Simulation summary

Calculations on In3P2Sb (space group C222, #21) with DFT-r2SCAN (remark: doubtful: it includes the strain energy of another functional's geometry) yield an E_form of -0.28 eV per atom.
Calculations on MoTl6 (space group Fm-3m) with RPBE yield an E_form of 0.58 eV per atom.
Calculations on Sn2Cd3Ag3 (space group Pmm2, #25) with DFT-PBE (remark: doubtful: it includes the strain energy of another functional's geometry) yield an E_form of 0.05 eV per atom.
Calculations on ZrNb2IrSi4 (space group Pm) with PET-OMAD-S (machine-learned potential) yield an E_form of -0.64 eV per atom.
Calculations on antiperovskite Sc3InC (space group Pm-3m) with DFT-PBE yield an E_form of -0.70 eV per atom.
With PET-OMat-S (machine-learned potential), we obtain for HfZr2N3 (space group Immm, #71) an E_form of -1.82 eV per atom.
With WC, we obtain for AlYO3 (space group R32, #155) (remark: doubtful: it includes the strain energy of another functional's geometry) an E_form of -3.19 eV per atom. As measured, AlYO3 (perovskite, Pnma) has a formation enthalpy of -1813.4 kJ/mol (298 K).
Calculations on HfGeO4 (space group C2/m, #12) with DFT-PBE (remark: doubtful: it includes the strain energy of another functional's geometry) yield an E_form of -2.52 eV per atom.
With optB88-vdW, we obtain for Rb2Sn2O5 (space group P4/mmm) an E_form of -1.63 eV per atom.
Calculations on TiCu2P2Cl2 (space group Fmm2, #42) with DFT (LDA) (remark: doubtful: it includes the strain energy of another functional's geometry) yield an E_form of -0.48 eV per atom.
With DFT-PBE, we obtain for orthorhombic NiSi (space group Pnma, #62) an E_form of -0.50 eV per atom. In the lab, it shows a formation enthalpy of -86.3 kJ/mol, or -0.447 eV/atom.
Calculations on wurtzite GaP (space group P63mc) with DFT-PBE yield an E_form of -0.40 eV per atom. Measurements on GaP (sphalerite, F-43m) find a formation enthalpy of -24.4 kcal/mol (298 K, dissociation pressure).
Calculations on K2InAs (space group P63/mmc) with PET-MAD-S 1.6 (machine-learned potential) yield an E_form of -0.30 eV per atom.
Calculations on AlInSc2O6 (space group R3, #146) with DFT (LDA) yield an E_form of -3.28 eV per atom.
Calculations on IrCo3Si4 (space group R3, #146) with SevenNet-l3i5 (machine-learned potential) yield an E_form of -0.61 eV per atom.
Calculations on GeSi11 (space group R3, #146) with DFT-PBEsol (remark: doubtful: it includes the strain energy of another functional's geometry) yield an E_form of 0.02 eV per atom.